First-principles data

- rhombohedral RbO$_3$Cl (space group R3m), on the lattice of CsO3Cl: RS-DDH calculated smallest direct gap 9.582 eV
- hexagonal BiNiY (space group P6$_3$/mmc): PET-OMat-S (machine-learned potential) shear modulus (Hill average) 21.72 GPa, Young's modulus (Hill average) 59.52 GPa, elastic constant C11 124.3 GPa, elastic constant C12 104.2 GPa, elastic constant C13 52.01 GPa, elastic constant C33 78.02 GPa
- hexagonal CaO (space group P6$_3$/mmc), +1.5% biaxial strain in the (0001) plane: PBEsol energy relative to the unstrained cell 5.046 meV/atom, mean in-plane stress, positive in tension 3.895 GPa
- tetragonal AgTi$_2$ZrN (space group P4/mmm), +1% uniaxial strain along [110]: r2SCAN lowest optical phonon at the zone centre (negative if imaginary) 118.8 cm⁻¹
- orthorhombic NbHfGe$_2$ (space group Imm2), on the lattice of HfMoGe2: HSE06 density of states within about 0.2 eV of the Fermi level 0.659 states/eV per atom, mean Fermi velocity 2.677 10⁵ m/s
- H4PbNCl3 (space group R3): PET-MAD-S 1.6 (machine-learned potential) bulk modulus 26 GPa
- triclinic Sn$_2$Ti$_2$Te$_3$SSe$_4$ (space group P1), +1.2% shear strain between [010] and [001]: PBEsol0 calculated smallest direct gap 1.758 eV
- FeB-type HfSi, +0.5% biaxial strain in the (100) plane: r2SCAN volume 17.0 Å³ per atom [expt.: unstrained HfSi (Pnma): volume 16.97 Å³/atom (diffraction)]
- orthorhombic Cu$_2$SrO$_3$ (space group Pmmn), -0.5% uniaxial strain along [001]: HSE06 density of states within about 0.4 eV of the Fermi level 0.232 states/eV per atom, energy relative to the unstrained cell 0.120 meV/atom, uniaxial stress, positive in tension -0.518 GPa
- tetragonal Ga$_2$PtRu (space group P4/mmm): HSE06 elastic Debye temperature 344.8 K
- tetragonal VTaTi$_2$Ge$_2$ (space group P$\bar{4}$m2): r2SCAN density 8.203 g/cm³, mean distance to the nearest neighbour 2.608 Å, lattice constant a 3.661 Å, lattice constant c 7.142 Å, mean distance from the Ta site to its 8 nearest neighbours 2.631 Å
- Mg4ZnO5 (space group I4/mmm): r2SCAN mean electron mass 0.38 electron masses
- Sn3Si3Ge2 (space group Cm): LDA volume 24.8 Å³ per atom
- monoclinic Sr$_4$Br$_7$Cl (space group Pm): LDA volume 31.3 Å³ per atom
- Ba2SrLu4O9 (space group R3): MACE-MPA-0 (machine-learned potential) bulk modulus 113 GPa
- orthorhombic RuAl$_2$ (space group Pmmm): r2SCAN density 6.195 g/cm³, mean distance to the nearest neighbour 2.572 Å, lattice constant a 3.122 Å, lattice constant b 3.126 Å, lattice constant c 8.515 Å, mean distance from the Ru site to its 12 nearest neighbours 2.732 Å [expt.: RuAl2 (Fddd): density 6.206 g/cm³ (X-ray)]
- monoclinic MgCa$_2$TeO$_6$ (space group C2/m): r2SCAN mean distance from Ca to its 12 nearest neighbours 2.765 Å
- HfSeTe (space group P-3m1): optB88-vdW lowest optical phonon at the zone centre (negative if imaginary) 21.71 cm⁻¹
- YRhPtPd (space group Pmmm): HSE06 (remark: without LO-TO splitting) top optical phonon 200 cm⁻¹
- monoclinic Bi$_2$SrBaS$_5$ (space group Cm), +3.6% shear strain between [100] and [010]: r2SCAN (remark: without LO-TO splitting) top optical phonon 278 cm⁻¹
- orthorhombic AuPd$_2$W$_3$Hf$_6$ (space group Cmmm): HISS density of states within about 0.4 eV of the Fermi level 0.572 states/eV per atom, energy of mixing from Hf2WPd and Hf2WAu in the P4/mmm structure 8.038 meV/atom
- Hf2Sn (space group I4/mcm): r2SCAN lowest optical phonon at the zone centre (negative if imaginary) 34.65 cm⁻¹
- ThCr2Si2-type Co$_2$LaP$_2$ (space group I4/mmm), at 6 GPa: r2SCAN+SOC net moment 0.26 μB per atom [expt.: Co2LaP2 (I4/mmm): net moment 0.184 μB/atom (at 2 K, from Arrott plots of the magnetisation, on a single crystal)]
- cubic InRu$_2$Ta (space group Fm$\bar{3}$m): r2SCAN density of states within about 0.2 eV of the Fermi level 0.128 states/eV per atom
- trigonal HfIn$_2$N$_3$ (space group P$\bar{3}$m1): r2SCAN+SOC density of states within about 0.2 eV of the Fermi level 0.286 states/eV per atom
- rhombohedral In$_5$AsSb$_4$ (space group R3m), on the lattice of Ga5AsSb4: HSE06 calculated band gap 0.36 eV
- hexagonal VW$_3$C$_4$ (space group P$\bar{6}$m2): LDA (VWN) density of states within about 0.2 eV of the Fermi level 0.396 states/eV per atom
- orthorhombic In$_3$BAs$_3$Sb (space group Pmm2): PBEsol (remark: without LO-TO splitting) top optical phonon 536 cm⁻¹
- Na2LiInBr2Cl4 (space group P1), +1.6% uniaxial strain along [100]: r2SCAN volume 26.7 Å³ per atom
- orthorhombic InScN$_2$ (space group Pmmn), at 4 GPa: HLE17 calculated band gap 2.12 eV
- rhombohedral BiLiS$_2$ (space group R$\bar{3}$m), +0.75% biaxial strain in the (0001) plane: evGW@r2SCAN calculated band gap 2.19 eV
- monoclinic InK$_2$I$_5$ (space group C2): PBEsol (remark: without LO-TO splitting) top optical phonon 174 cm⁻¹